Computed values

When CaZn4Cu [Cmmm] is calculated with PBEsol, the calculated VBM–CBM gap is 0.00 eV.
We ran PBEsol on ordered Si2.5Ge0.5C2 [Imm2] and found that its calculated VBM–CBM gap is 0.00 eV.
We ran HSEsol on cubic PbCsBr3 [Pm-3m] and found that its calculated VBM–CBM gap is 2.37 eV.
We ran r²SCAN on InMo4Se8 [F-43m] and found that its calculated VBM–CBM gap is 0.00 eV.
We ran LDA on Zn3GeO4 [Cm] (remark: doubtful: the gap is so narrow that the bands may be crossed or inverted) and found that its calculated VBM–CBM gap is 0.13 eV.
When CdSnS2 [Pm] (in the SnZnS2 lattice) is calculated with rVV10, the calculated VBM–CBM gap is 0.00 eV.
We ran HSE06@PBE on ordered Sn0.2Si0.8C [P3m1] ((0001) in-plane biaxial strain of +1.5%, no out-of-plane cell relaxation) and found that its calculated VBM–CBM gap is 1.85 eV.
When Ag2TlI3 [Cmcm] is calculated with HSE06@PBE, the calculated VBM–CBM gap is 2.94 eV.
We ran GW (G0W0 from PBEsol) on MgZn3O4 [Cm] (+4.5% biaxial strain in the (001) plane) and found that its calculated VBM–CBM gap is 2.29 eV. Experiment gives Mg0.25Zn0.75O (alloy, wurtzite, P63mc) a band gap of 3.8 eV (film, 300 K, optical absorption).
We ran HSE06@PBE on TaBiBa2O6 [Pmm2] (+1.5% (100) biaxial strain) and found that its calculated VBM–CBM gap is 3.11 eV. Experiment gives TaBiBa2O6 (R-3) a band gap of 3.2 eV (film, 40 nm, optical absorption).
When cubic perovskite SnPbO3 is calculated with GW (G0W0 from LDA), the calculated VBM–CBM gap is 3.01 eV. As measured, SnPbO3 (Fd-3m) has a band gap of 2.8 eV (powder, UV-vis diffuse reflectance).
When AlGaIn2Sb4 [P-4m2] is calculated with revPBE, the calculated VBM–CBM gap is 0.17 eV.
When Cu3Au-type Zn3Mn (AFM stacking of FM (001) layers) is calculated with PBE, the calculated VBM–CBM gap is 0.00 eV.
When VAl3O6 [R3] (-2% biaxial strain in the (0001) plane) is calculated with PBEsol, the calculated VBM–CBM gap is 0.00 eV.
When Ge2STe [Pm] (+1.6% biaxial strain in the (100) plane, other dimensions held) is calculated with SCAN, the calculated VBM–CBM gap is 0.45 eV.
When AlGaC [F-43m] is calculated with optB88-vdW, the calculated VBM–CBM gap is 0.00 eV.
We ran r²SCAN on MoO3 [Pm-3m] and found that its calculated VBM–CBM gap is 0.18 eV. In experiments on MoO3 (orthorhombic alpha-MoO3, Pnma), the band gap is 3.2 eV.
When ordered Ga0.625Al0.375Se [P3m1] (+2% (0001) biaxial strain) is calculated with PBE+D3(BJ), the calculated VBM–CBM gap is 0.80 eV.
When a sheet of BAs is calculated with PBEsol, the calculated VBM–CBM gap is 0.75 eV.
When NbW [Pm-3m] (at a pressure of 16 GPa) is calculated with LDA, the calculated VBM–CBM gap is 0.00 eV.
We ran r²SCAN on L10 FeNi (ε = +3% along [001], all other strain components zero) and found that its calculated VBM–CBM gap is 0.00 eV.
When BiSbS3 [C2] (+3.6% biaxial strain in the (100) plane, other dimensions held) is calculated with HSE06, the calculated VBM–CBM gap is 1.92 eV.
We ran LDA on a 2D sheet of HfSeS and found that its calculated VBM–CBM gap is 0.57 eV.
We ran HSE03 on GaSbP2 [P-4m2] and found that its calculated VBM–CBM gap is 0.00 eV.